Calculated properties

DFT-PBE gives Fe₃Pr₂B₁₂ [Pmm2] a volume of 9.7 Å³/atom. r²SCAN+rVV10 predicts that V₂Ni₅O₈F₄ [C2/m] has a volume of 10.8 Å³/atom. r²SCAN+U gives CoCd₃O₅ [P4/nmm] a volume of 13.7 Å³/atom. DFT-PBE gives ZrBr [C2/m] a volume of 26.7 Å³/atom. In the lab, ZrBr (R-3m) shows a volume of 24.86 Å³/atom (diffraction). HSEsol gives PdCa₂N₂ [Immm] a volume of 13.3 Å³/atom. DFT (r2SCAN) gives Al₂AuPd₂Sr [Cmmm] a volume of 19.1 Å³/atom. DFT-PBE gives Ni2CoCl6 [P-31m] a volume of 24.0 Å³/atom. DFT (r2SCAN) gives TiZnAc₂O₆ [Fm3̄m] a volume of 12.7 Å³/atom. DFT (r2SCAN) gives ThLa₂BaO₆ [P2₁/m] a volume of 16.5 Å³/atom. DFT (r2SCAN) gives Sn₃GaTi₃Zr₂ [P6₃/mcm] a volume of 19.5 Å³/atom. r²SCANh predicts that TiThBa₂O₆ [Fm3̄m] has a volume of 15.4 Å³/atom. DFT (r2SCAN) predicts that V₃GaCoSe₈ [R3m] has a volume of 20.6 Å³/atom. r²SCAN+U predicts that Mo₃Mg₂BaO₁₂ [R3̄c] has a volume of 17.3 Å³/atom. DFT (r2SCAN) predicts that fluorite-type LuH₂ has a volume of 10.4 Å³/atom. In experiments on LuH2 (Fm-3m), the volume is 10.62 Å³/atom (diffraction). DFT (r2SCAN) predicts that Be₅Pd [F4̄3m] has a volume of 8.9 Å³/atom. r²SCAN+rVV10 predicts that TaTi₂CuS₆ [P3̄1m] has a volume of 17.5 Å³/atom. DFT (r2SCAN) gives AlScSi [Cmcm] a volume of 17.4 Å³/atom. r²SCAN+rVV10 predicts that Y₂Te₃ [P2₁/m] has a volume of 34.6 Å³/atom. HSE06+D3 predicts that SrGeOSe₂ [P2₁2₁2₁] has a volume of 23.2 Å³/atom. DFT (r2SCAN) predicts that Hg3S2F2 [I213] has a volume of 19.6 Å³/atom. As measured, it has a volume of 19.26 Å³/atom (diffraction). DFT-PBE predicts that cubic double perovskite WMgBa₂O₆ has a volume of 13.7 Å³/atom. When it is measured, the volume is 13.32 Å³/atom (diffraction). DFT (r2SCAN) predicts that InRh₆NdB₂ [Fm3̄m] has a volume of 14.5 Å³/atom. r²SCAN+rVV10 predicts that RuPSe [P2₁/c] has a volume of 16.4 Å³/atom. DFT (r2SCAN) gives GaNbOs₂ [Fm3̄m] a volume of 14.9 Å³/atom.